Calculated properties

crystal	symmetry	system	functional	remark	result	lab value
orthorhombic AgScInAl	Pmmm, #47	+1.5% axial strain in the [010] direction	DFT-r2SCAN	-	longest center-to-vertex distance in the Ag coordination polyhedron 3.035 Å; mean ε_trans -0.417 %	-
trigonal ordered SnS1.25Te0.75	P3m1, #156	+2% axial strain in the [1-100] direction	r2SCAN+D3(BJ)	-	average volume per atom 26.5 Å³ per atom	-
orthorhombic GeSi2O6	C222, #21	-	DFT-PBEsol	-	average volume per atom 14.9 Å³ per atom	-
CoPt3Ni4	P4/mmm	-	DFT-PBEsol	-	enthalpy of formation -0.04 eV atom⁻¹	-
ZrPt2Se3Te3	P3m1	-	OFR2	doubtful: it includes the strain energy of another functional's geometry	enthalpy of formation -0.60 eV atom⁻¹	-
trigonal Ta4Cr2C3	P3m1, #156	-	DFT-r2SCAN	-	average volume per atom 12.5 Å³ per atom	-
hexagonal MoAl5	P6_322, #182	-	HSE12s	-	average volume per atom 15.1 Å³ per atom	volume = 15.43 Å³/atom (diffraction)
In2Al3P5	R3m	-2% biaxial strain in the (0001) plane	DFT-PBEsol	-	orientationally averaged effective hole mass (harmonic average) 0.310 m_0; elastic strain energy 9.501 meV/atom; half-trace of the in-plane stress tensor (compression negative) -3.455 GPa	-
tetragonal Pu2SOF2	P-4m2, #115	-	DFT-r2SCAN	-	net magnetic moment μ 1.67 μ_B/atom	-
monoclinic YInAl2O6	Cm, #8	-	DFT-PBEsol	-	static dielectric constant 53.9	-
cubic SnTiH6	Fm-3m, #225	-	PBEsol+DMFT	-	largest lasting magnetic moment of any d shell in the paramagnetic regime 2.076 μ_B; largest unscreened (instantaneous) d-shell local moment 2.277 μ_B	-
rhombohedral In6GaP7	R3, #146	-	DFT-PBEsol	-	enthalpy of formation -0.23 eV atom⁻¹	-